Simulation summary

alpha-stannous selenide
functional: rVV10
volume: 28.8 Å³/atom
experiment: SnSe (Fm-3m): volume 27.27 Å³/atom (diffraction)

B2 TiRu [Pm-3m, #221]
functional: PET-OMat-S (machine-learned potential)
volume: 14.6 Å³/atom
experiment: volume 14.42 Å³/atom (diffraction)

MgPb3ZnTe5 [Cm, #8]
functional: HSE06@PBE
calculated band gap: 0.76 eV

RbCa2AsSe [I-4m2, #119]
functional: DFT (PBE)
remark: without LO-TO splitting
highest zone-center phonon: 236 cm-1

Hf2ZrTi3N6 [Cm]
functional: DFT (PBEsol)
shortest distance from Ti to its first shell of neighbours: 2.053 Å
longest distance from Ti to its first shell of neighbours: 2.297 Å

ordered LiCaAs0.5Sb0.5 [P4mm, #99]
functional: DFT (PBEsol)
remark: doubtful: it includes the strain energy of another functional's geometry
formation energy: -0.63 eV/atom

TiTa2NbC4 [R3m, #160], -1% biaxial strain in the (0001) plane
functional: DFT (PBEsol)
lattice constant a: 3.091 Å
lattice constant c: 30.72 Å
density: 10.79 g/cm³
mean distance to the nearest neighbour: 2.188 Å
shortest distance from Nb to its first shell of neighbours: 2.203 Å
longest distance from Nb to its first shell of neighbours: 2.216 Å

FePt [R-3m], spins ferromagnetic
functional: DFT (PBE)
density of states within about 0.4 eV of the Fermi level: 0.896 states/eV per atom
spin polarisation near the Fermi level: -50.76 %
largest spin moment on one atom: 2.875 μB
experiment: FePt (CuAuI type, P4/mmm): ordered moment 2.8 μB (for Fe, 300 K, ordered, moment parallel to c, neutron diffraction)

ordered Si0.5Ge0.125Sn0.375 [P2, #3]
functional: r2SCAN meta-GGA
shortest distance from Ge to its first shell of neighbours: 2.467 Å
longest distance from Ge to its first shell of neighbours: 2.621 Å

MgSnN2 [R3m]
functional: MACE-MPA-0 (machine-learned potential)
bulk modulus: 129 GPa

ZrSnSe4 [P-3m1, #164], -2.4% biaxial strain in the (0001) plane
functional: MACE-MPA-0+D3(BJ) (machine-learned potential)
volume: 24.1 Å³/atom

In2Al2AsSb3 [Pmm2], -1.6% biaxial strain in the (100) plane
functional: DFT (PBEsol)
electron effective mass: 0.06 m_e

HfNi4Sn [F-43m]
functional: WC
calculated band gap: 0.00 eV

KLaCr2O6 [P4/mmm, #123]
functional: MACE-MPA-0 (machine-learned potential)
shear modulus (Hill average): 69.92 GPa
Young's modulus (Hill average): 179.5 GPa
elastic constant C11: 214.6 GPa
elastic constant C12: 93.09 GPa
elastic constant C13: 101.0 GPa
elastic constant C33: 226.6 GPa

ordered MoSe0.75Te1.25 [Pm, #6]
functional: rev-vdW-DF2
remark: doubtful: the average over energy may be far from the value at the Fermi level itself, and can even change the other way
density of states within about 0.4 eV of the Fermi level: 0.345 states/eV per atom

ordered CdS0.5Te0.5 [P-4m2, #115]
functional: PET-OMat-S (machine-learned potential)
volume: 31.0 Å³/atom

ordered Si0.5Ge0.5 [P-6m2, #187], -1.5% biaxial strain in the (10-10) plane
functional: GW (G0W0@PBE)
calculated smallest direct gap: 0.824 eV

NaAu2 [Fd-3m, #227], at 2.5 GPa
functional: DFT (PBEsol)
lattice constant a: 7.771 Å
density: 11.80 g/cm³
mean distance to the nearest neighbour: 2.906 Å
shortest distance from Au to its first shell of neighbours: 2.748 Å
longest distance from Au to its first shell of neighbours: 2.748 Å
change in volume: -2.630 %
experiment: NaAu2 (C15 (Cu2Mg type), Fd-3m) at ambient pressure: a = 7.79 Å

ordered SnHf0.5Zr0.5O3 [R3m, #160]
functional: TASK
calculated smallest direct gap: 4.051 eV

ordered GeS0.5Se0.25Te0.25 [Pm, #6]
functional: rev-vdW-DF2
formation energy: -0.25 eV/atom

ZnTe (zinc telluride) [F-43m, #216], -0.75% biaxial strain in the (001) plane
functional: DFT (PBE)
remark: doubtful
static dielectric constant: 12.0
experiment: unstrained ZnTe (sphalerite, F-43m): static permittivity 9.67

cubic aluminium antimonide, at 3 GPa
functional: GW (G0W0@PBE)
calculated smallest direct gap: 2.643 eV
experiment: AlSb (F-43m) at ambient pressure: smallest direct gap 2.3 eV (300 K)

Hf2Si2PI [P4mm], +2% uniaxial strain along [001]
functional: WC
remark: doubtful
density of states within about 0.2 eV of the Fermi level: 0.203 states/eV per atom

MnFe5 [P-3m1, #164], +1.5% biaxial strain in the (0001) plane, other dimensions held
functional: r2SCAN meta-GGA
magnetic moment: 2.68 μB/atom

YTi2S4I [P4/mmm, #123]
functional: r2SCAN meta-GGA
remark: doubtful: it includes the strain energy of another functional's geometry
formation energy: -1.50 eV/atom

Cr4TiCN4 [P3m1]
functional: WC
density of states within about 0.2 eV of the Fermi level: 0.727 states/eV per atom
largest spin moment on one atom: 0.000 μB

SnGe3Se3Te [Pm]
functional: HSE06@PBE
calculated smallest direct gap: 0.921 eV

VSnTe4 [P3m1, #156]
functional: PBE+D3(BJ)
magnetic moment: 0.25 μB/atom

Ba2ZrSnO6 [P4/mmm, #123]
functional: DFT (PBEsol)
formation energy: -2.86 eV/atom

Sr2GaSbO6 [Fm-3m, #225]
functional: PW91
calculated smallest direct gap: 0.901 eV

α-silver gallate [R-3m, #166]
functional: DFT-LDA
volume: 11.7 Å³/atom
experiment: AgGaO2 (Pna21): volume 13.59 Å³/atom (293 K, diffraction)

LaTe3 [Cmcm]
functional: LAK
density of states within about 0.2 eV of the Fermi level: 0.201 states/eV per atom